According to DFT-PBEsol, fluorite-type LuH2 (Fm-3m) has a lattice parameter a of 4.958 angstrom, a density of 9.646 g/cm³, an avg. NN distance r$_{NN}$ of 2.147 angstrom, a shortest bond length from Lu to its first coordination sphere of 2.147 angstrom and a distance from Lu to its farthest first-shell neighbor of 2.147 angstrom. Experiment gives it a = 5.033 Å (cubic fluorite-type, powder) and a density of 9.22 g/cm³ (fluorite).

According to DFT-PBEsol, low quartz (silica) has a cell volume per atom of 13 Å³ per atom. In experiments on it, the volume is 12.62 Å³/atom (diffraction).

At the SevenNet-l3i5 (machine-learned potential) level, ClRbS$_3$ (R3m) shows a cell volume per atom of 32 Å³ per atom.

At the DFT (LDA) level, AlBN$_2$ (R3m) (biaxially strained by +3% in the (0001) plane) shows a m$_e$* of 0.40 m_0.